DFT results

## ZrWN (Cm)
PET-MAD-S 1.6 (machine-learned potential) results
lowest optical-branch frequency at the BZ center (negative for an imaginary mode): 90.44 cm-1

## Cd2SeTe (P4/nmm), Pmn2₁ symmetry before optimization
MACE-MPA-0 (machine-learned potential) results
remark: doubtful: it includes the strain energy of another functional's geometry
ΔHf: -0.4 eV per atom

## NiMn (P-6m2)
LAK results
remark: doubtful
electronic density of states near the Fermi level (within about 0.2 eV): 1.425 states/eV per atom
mean Fermi velocity ⟨vF⟩: 2.737 10⁵ m/s

## RuAl2 (I4/mmm)
SCAN results
theoretical band gap: 0.0 eV
observed: RuAl2 (Fddd): band gap = 0.3 eV (polycrystal, 95% dense, Arrhenius fit of resistivity above 500 K)

## Sc2InAl3Mg3O12 (Cm), +1% (001) biaxial strain
PET-OMat-S (machine-learned potential) results
average volume per atom: 11 Å3/atom

## MgSiN2 (P3m1), on the lattice of MgGeN2
hybrid DFT (HSE06) results
theoretical band gap: 2.1 eV
observed: unstrained MgSiN2 (Pna21): band gap = 5.6 eV (X-ray emission and absorption)

## Pb4C3Ge (R3m)
DFT (r2SCAN) results
electronic density of states near the Fermi level (within about 0.2 eV): 0.180 states/eV per atom

## Ru4Ni4Ge3Si5 (Pm)
MACE-MPA-0 (machine-learned potential) results
B0: 166 GPa

## Zr4MoC5 (R-3m), under uniaxial strain of +2.4% in the [0001] direction, other dimensions fixed
DFT (r2SCAN) results
avg. NN distance rNN: 2.321 angstrom
minimum distance from Mo to its nearest neighbors: 2.255 angstrom
longest Mo bond length in the first coordination shell: 2.255 angstrom

## In2CrO6 (P-31m), uniaxial strain ε = -1.5% along [0001]
DFT (PBEsol) results
strain energy per atom: 1.636 meV per atom
uniaxial stress σ (positive in tension): -2.895 GPa

## β-BiI (C2/m)
SCAN results
theoretical direct band gap: 0.661 eV
observed: band gap = 0.14 eV (ARPES on cleaved)

## Sn3SSe5 (P3m1)
PET-OMat-S+D3(BJ) (machine-learned potential) results
remark: without LO-TO splitting
highest Γ-point phonon frequency: 300 cm-1

## β-Ti, external pressure of 20 GPa
DFT (LDA) results
average volume per atom: 14 Å3/atom
observed: Ti (Im-3m) at ambient pressure: volume = 17.68 Å³/atom (298 K, diffraction)

## Sn2Ge3S2Te3 (Cm), -2.4% uniaxial strain along [010]
DFT (r2SCAN) results
longest Sn bond length in the first coordination shell: 3.371 angstrom
strain averaged over the two transverse directions: 1.010 %

## EuZnSiSe4 (Ama2)
DFT (LDA) results
theoretical band gap: 0.0 eV

## MnNbAs2 (P-3m1), +2% (0001) biaxial strain
DFT (r2SCAN) results
magnetic moment: 0.9 Bohr magnetons per atom